crystal; space group; system; method; remark; magnetic moment [μB/atom]; observed
BaCo2P2O8; R-3; -; DFT (PBE); -; 0.5; -
orthorhombic NiCoFe2; Pmmm; (110) surface plane, 7.9 Å thick film; DFT-LDA; -; 1.5; -
hcp Ni; P63/mmc; (10-10) surface, 17.2 Å film; r2SCAN meta-GGA; -; 0.7; -
orthorhombic GaCrS2Br2; Pmm2; -; LDA+U; -; 0.5; -
L10 PtCo; -; -; DFT-LDA; -; 1.1; net moment = 1.2 μB/atom
BiI3-type iron(III) chloride; -; 2D sheet, 2L; HSE06 hybrid DFT; not the ground state; 1.2; -
tetragonal ZnAgTi2; P4/mmm; (110) surface plane, 8.0 Å thick film; DFT-LDA; -; 0.2; -
iron monoboride (FeB); -; film with its surfaces parallel to the (001) planes, around 8 Å in thickness; r2SCAN meta-GGA; -; 1.0; -
orthorhombic NiFe3; Cmmm; -; optB86b-vdW; -; 1.9; -
Co2Ni2Cu; Immm; (001) surface, 12.4 Å film; DFT (PBEsol); -; 0.9; -
HfFePb; P-62m; -; MS2; -; 0.3; -
full-Heusler Fe2MnSi; -; (110) surface plane, 5.8 Å thick film; DFT-LDA; -; 0.5; -